DFT results

Compound	Symmetry	Case	Theory	Remark	Result	experiment
Al1 O4 Os1	P2_1/c, monoclinic	-	DFT-r2SCAN	-	magnetic moment per atom 0.17 μ_B/atom	-
Gd3 Nb1 O7	C222_1, orthorhombic	-	MACE-MPA-0 (machine-learned potential)	-	formation energy -3.43 eV atom⁻¹	-
YLuAu6	Pmm2	-	r2SCAN+SOC	-	calculated electronic band gap 0.00 eV	-
F4 Sn1	C2/c, monoclinic	pressure: 4 GPa	r2SCAN+D3(BJ)	-	calculated electronic band gap 4.21 eV	-
β-Li3TaO4	C2/c, monoclinic	ε = +2% along [001], all other strain components zero	DFT-HSE06	-	calculated electronic band gap 6.23 eV	unstrained Li3TaO4 (C2/c): smallest direct gap 4.85 eV (diffuse reflectance)
Cd2NiC10N4O8H14Cl4	P-1	-	PET-OMat-S (machine-learned potential)	-	bulk modulus K 19 GPa	-
monoclinic AlNbO4	-	ε = +1.6% along [010], all other strain components zero	PET-OMat-S (machine-learned potential)	-	strain energy 2.861 meV per atom; stress along the uniaxial loading direction (positive for tension) 4.681 GPa	-
Si2 W3 Zr1	Fmm2, orthorhombic	constrained to the ZrTa3Si2 lattice	AM05	-	calculated electronic band gap 0.00 eV	-
C4 Nb1 Ru5	P4/mmm, tetragonal	-	PET-OMat-S (machine-learned potential)	-	average volume per atom 11.0 Å³ per atom	-
Pt3 Tl7	Im-3m, cubic	-	OFR2	doubtful	DOS near E_F (about ±0.4 eV) 0.352 states/eV per atom	-
IrSn2	Fm-3m	+1.6% biaxial strain in the (001) plane	DFT-HSE06	-	DOS near E_F (about ±0.2 eV) 0.353 states/eV per atom; ⟨v_F⟩ 8.796 10⁵ m/s	-
Al3 Mo1 Sc2 Ti2	I-4m2, tetragonal	-	DFT-PBEsol	-	DOS near E_F (about ±0.2 eV) 0.614 states/eV per atom	-
Ta1 Ti1	Pmmn, orthorhombic	constrained to the TiMo lattice	PET-OMat-S (machine-learned potential)	-	isotropic shear modulus μ (Hill approximation) 30.05 GPa; Young's modulus E in the Hill approximation 85.38 GPa; Voigt-Reuss-Hill Poisson ratio ν_VRH 0.421; longitudinal sound velocity v_l (polycrystalline) 4.332 km s⁻¹; isotropic aggregate V_S 1.602 km s⁻¹; Debye temperature derived from elastic moduli 213.9 K	-
RbAgF6	R-3m	-	optB88-vdW	doubtful	hole effective mass (harmonic mean over directions) 4.000 m₀	-
Nb4CuTe8	F-43m	on the lattice of V4CuTe8	DFT-PBEsol	-	bulk modulus K 98 GPa	-
Ta1 W7	Immm, orthorhombic	-	AM05	-	DOS near E_F (about ±0.2 eV) 0.364 states/eV per atom	-